First-principles data

C10H8Br2Fe (space group P21, no. 4), at p = 3 GPa
functional: HSE06+D3(BJ)
volume: 9.8 Å³/atom
experimental value: C10H8Br2Fe (P21) at ambient pressure: volume 11.53 Å³/atom (100 K, diffraction)